compound	space group	system	theory	remark	result	expt.
Mn2FeAl5	Amm2	-	GGA-PBEsol	-	density of states within about 0.4 eV of the Fermi energy 0.617 states/eV per atom; spin polarisation near the Fermi level -25.67 %; largest atomic spin magnetic moment 2.254 μ_B	-
Co4Au5	I4/mmm	spins ferromagnetic	GGA-PBEsol	-	density of states within about 0.4 eV of the Fermi energy 1.107 states/eV per atom; spin polarisation near the Fermi level -73.95 %; largest atomic spin magnetic moment 1.813 μ_B	-
CuInSnO4	Imma	-	TASK	-	density of states within about 0.4 eV of the Fermi energy 0.899 states/eV per atom	-
Au<sub>8</sub>Ag<sub>3</sub>	C2/m, monoclinic	-	GGA-PBEsol	-	density of states within about 0.4 eV of the Fermi energy 0.272 states/eV per atom; Voigt–Reuss–Hill shear modulus 31.06 GPa; VRH Young's modulus 87.51 GPa; polycrystalline Poisson's ratio ν (Hill average) 0.408; longitudinal sound speed in the polycrystalline material 3.438 km s⁻¹; S-wave velocity of the polycrystalline material 1.352 km s⁻¹	-
La<sub>3</sub>YSc<sub>2</sub>O<sub>6</sub>	C2/m, monoclinic	+1% axial strain in the [001] direction	r2SCAN meta-GGA	-	density of states within about 0.4 eV of the Fermi energy 0.332 states/eV per atom; strain energy per atom 0.858 meV atom⁻¹; uniaxial stress (tension positive) 1.417 GPa	-
DyPtSb	I-4m2, tetragonal	-	PBEsol+SOC	-	density of states within about 0.4 eV of the Fermi energy 1.825 states/eV per atom; largest atomic spin magnetic moment 4.630 μ_B; magnitude of the largest atomic orbital magnetic moment 2.575 μ_B	-
HfFe<sub>6</sub>Ge<sub>6</sub>	P6/mmm, hexagonal	-	AM05	-	density of states within about 0.4 eV of the Fermi energy 1.018 states/eV per atom; spin polarisation near the Fermi level -38.95 %; largest atomic spin magnetic moment 1.339 μ_B	ordered moment = 1.9 μB (for Fe, powder neutron diffraction at low temperature)
Cr2Te2BrI	Pmm2	no spin	MS0	-	density of states within about 0.4 eV of the Fermi energy 1.021 states/eV per atom	-
KPb<sub>3</sub>	R-3m, rhombohedral	-	WC	doubtful	density of states within about 0.4 eV of the Fermi energy 0.507 states/eV per atom	-
Nb<sub>5</sub>Si<sub>3</sub>	I4/mcm, tetragonal	at a pressure of 4 GPa	vdW-DF2	-	density of states within about 0.4 eV of the Fermi energy 0.429 states/eV per atom	-
MnPd<sub>5</sub>As	P4/mmm, tetragonal	-	v2-sregTM	not the ground state	density of states within about 0.4 eV of the Fermi energy 0.385 states/eV per atom; largest atomic spin magnetic moment 4.043 μ_B	-
TaTi<sub>3</sub>Si<sub>4</sub>C<sub>8</sub>	R3m, rhombohedral	at a pressure of 6 GPa	r2SCAN meta-GGA	-	density of states within about 0.4 eV of the Fermi energy 0.162 states/eV per atom	-
Mn3Co2PtNi2	Fmm2	+2.4% biaxial strain in the (001) plane	GGA-PBEsol	doubtful	density of states within about 0.4 eV of the Fermi energy 1.201 states/eV per atom; largest atomic spin magnetic moment 2.880 μ_B; strain energy per atom 13.11 meV atom⁻¹; half-trace of the in-plane stress tensor (compression negative) 7.161 GPa	-
Nb<sub>3</sub>MoAl<sub>4</sub>	Pmm2, orthorhombic	-	GGA-PBEsol	-	density of states within about 0.4 eV of the Fermi energy 0.717 states/eV per atom; energy per atom referenced to the I4mm atomic arrangement -1.540 meV atom⁻¹	-
HfZr<sub>5</sub>C<sub>6</sub>	C2/m, monoclinic	-	r2SCAN meta-GGA	-	density of states within about 0.4 eV of the Fermi energy 0.140 states/eV per atom	-
Au<sub>5</sub>BiO<sub>5</sub>	C2/m, monoclinic	-	DFT-LDA	-	density of states within about 0.4 eV of the Fermi energy 0.419 states/eV per atom	-